Q: What does LDA give for dicobalt boride (No. 140) (+2% (001) biaxial strain)?
A: The a-axis length is 4.967 angstrom, the unit-cell edge length c is 4.027 angstrom, the D_calc is 8.602 g/cm³, the average nearest-neighbor distance is 2.080 angstrom, the distance from cobalt to the closest atom in its first coordination shell is 2.114 angstrom and the distance from cobalt to the furthest atom in its first coordination sphere is 2.629 angstrom.
In experiments on unstrained Co2B (I4/mcm), the density is 8100 kg/m³. In experiments on unstrained Co2B (tetragonal I4/mcm), a = 4.997, c = 4.213 Å (0 K).

Task: estimate the GGA-PBEsol result for ZnSnN2 (R3m) (on the lattice of ZnGeN2) (remark: without LO-TO splitting).
Answer: highest phonon wavenumber at q = 0 (without LO–TO splitting) 729 cm⁻¹

Q: What does HSE06 give for Ba2 Mo1 O8 Ru1 Sr2 (No. 38) (+2% (001) biaxial strain)?
A: The calculated min. direct gap is 1.022 eV.

Task: estimate the GGA-PBE result for β-lithium orthophosphate (+1.5% biaxial strain parallel to (100), zero out-of-plane strain).
Answer: total (electronic + ionic) dielectric constant 6.0